[PBE] orthorhombic CaSrGe(001) surface (space group #62), 4.6 Å slab: E_vac − E_CBM = 2.16 eV
[PBE+D3] hexagonal lanthanum oxysulphide(11-20) surface, 4.1 Å slab: E_vac − E_CBM = 1.73 eV
[HSE06] indium monoantimonide(110) surface, 6.9 Å slab: E_vac − E_CBM = 4.26 eV [measured: electron affinity = 4.59 eV (single crystal, (110) face, photoelectric threshold minus gap)]
[r2SCAN] rutile-type silicon(IV) oxide(001) surface, 6.7 Å slab: E_vac − E_CBM = 4.05 eV [measured: SiO2 (amorphous): electron affinity = 0.9 eV (300 K, approximate)]
[PBEsol] CdHgZnTe3 (space group Imm2), (100) surface, 9.0 Å film: E_vac − E_CBM = 3.93 eV
[PW91] monoclinic SnGeSi(110) surface (space group #12), H-capped slab of thickness 7.9 Å: E_vac − E_CBM = 3.33 eV
[PBE] rhombohedral AlInCdO4(11-20) surface (space group #160), 5.0 Å slab: E_vac − E_CBM = 4.72 eV
[PBE] trigonal Al2InN3(11-20) surface (space group #156), 4.9 Å slab: E_vac − E_CBM = 4.22 eV
[HSE03] hexagonal plumbous bromide (space group #186), atomically thin sheet, 3-layer slab (remark: doubtful): E_vac − E_CBM = 4.17 eV
[HSE06@PBE] cristobalite-like GeSe2 (space group I-42d), (110) surface, 14.3 Å film: E_vac − E_CBM = 4.44 eV
[PBE] trigonal magnesium silicon nitride(11-20) surface (space group #156), 9.3 Å slab: E_vac − E_CBM = 3.02 eV
[PBEsol] zinc monoxide(10-10) surface, 8.4 Å slab: E_vac − E_CBM = 4.86 eV [measured: electron affinity = 4.6 eV ((10-10) face)]
[WC] monoclinic hafnium germanate(001) surface (space group #13), 4.9 Å slab: E_vac − E_CBM = 2.91 eV
[HSE06@PBE] LiF (space group Fm-3m), (110) surface, 15.6 Å film: E_vac − E_CBM = 0.91 eV [measured: LiF (Fm-3m): electron affinity = 1 eV (nanostructure, 15 nm nanocrystalline film on Si(001), not epitaxial, (e)]
[HSE06@PBE] rhombohedral Sn3Se5S (space group #146), atomically thin sheet, layer count 1 (remark: doubtful): E_vac − E_CBM = 5.08 eV
[PBE] trigonal ordered Cd0.5Zn0.5Se(11-20) surface (space group #156), 4.2 Å slab: E_vac − E_CBM = 3.63 eV
[rev-vdW-DF2] hexagonal boron nitride (space group #187), atomically thin sheet, 2-layer slab (remark: doubtful): E_vac − E_CBM = 1.66 eV [measured: BN (cubic, F-43m): electron affinity = -0.3 eV]
[LDA] orthorhombic dilanthanum trisulfide(010) surface (space group #62), 6.1 Å slab: E_vac − E_CBM = 3.47 eV
[PBEsol] rhombohedral CrAgSeTe(11-20) surface (space group #160), 6.5 Å slab: E_vac − E_CBM = 5.01 eV
[vdW-DF-cx] ZrMo2O8 (space group P-3m1), sheet, 2 layers: E_vac − E_CBM = 5.70 eV
[r2SCAN] Pt6TeSe10S, atomically thin sheet (remark: doubtful): E_vac − E_CBM = 4.32 eV
[revPBE] trigonal PtK2Si2(11-20) surface (space group #164), 8.6 Å slab: E_vac − E_CBM = 3.41 eV
[r²SCAN+D3(BJ)] monoclinic Sn3S2Se4 (space group #8), atomically thin sheet, 2-layer slab (remark: doubtful): E_vac − E_CBM = 5.18 eV
[PBEsol] rhombohedral ordered ZnSe0.2Te0.8(11-20) surface (space group #160), 6.4 Å slab: E_vac − E_CBM = 3.77 eV